First-principles data

formula; symmetry; system; functional; remark; result; experiment
GeTi3O8; Immm; -; DFT-PBEsol; -; hole effective mass (harmonic mean over directions) 1.999 m₀; -
CdSnGe2O7; C2; -0.8% biaxial strain parallel to (001); DFT (LDA); -; atomic volume 13 A^3/atom; -
SnO2; P42/nmc; -; DFT-HSE06; -; calculated Eg (direct) 2.348 eV; SnO2 (P42/mnm): band gap 3.6 eV (n-type)
Li7TaO6; R3; [0001] axis strained uniaxially by +4.5%; PET-MAD-S 1.6 (machine-learned potential); -; atomic volume 9 A^3/atom; -
GaN; P-6m2; -; B3PW91; -; calculated Eg (direct) 3.084 eV; GaN (wurtzite, P63mc): band gap 3.4 eV (optical)
SnHfSi2O8; Imm2; -; HSE06@PBE; -; calculated Eg (direct) 4.842 eV; -
AlIn5P6; Cm; -; DFT-PBE; -; calculated Eg (direct) 0.802 eV; -
D022 NbAl3; I4/mmm; -; DFT-PBE; -; atomic volume 16 A^3/atom; -
moncheite (PtTe2); -; -1.5% biaxial strain parallel to (10-10); AM05; -; "electronic density of states near the Fermi level (within about 0.2 eV) 0.416 states/eV per atom; average vF 5.458 10⁵ m/s"; -
InGaS2; P-6m2; +1.5% biaxial strain parallel to (0001); PBE+D3(BJ); -; "strain energy per atom 3.252 meV per atom; average in-plane stress (σxx + σyy)/2 (tensile > 0) 1.517 GPa"; -
NiCo2Si6; P-3m1; -; LAK; doubtful: it includes the strain energy of another functional's geometry; formation energy per atom -0.2 eV atom⁻¹; -
Bi2Se3; -; atomically thin sheet; LDA (VWN); -; calculated Eg (direct) 1.197 eV; -
CaCdBr4; P2/m; -; PET-OMat-S+D3(BJ) (machine-learned potential); -; compression modulus 17 GPa; -
BaSrSnTiO6; Pmm2; -; PBE0; -; calculated Eg (direct) 5.665 eV; -
Bi2RuTiO6; R-3; -; PET-OMat-S (machine-learned potential); without LO-TO splitting; highest phonon wavenumber at q = 0 (without LO–TO splitting) 629 cm^-1; -
ScGaO3; R32; -; DFT (LDA); -; average electron effective mass 0.49 m₀; -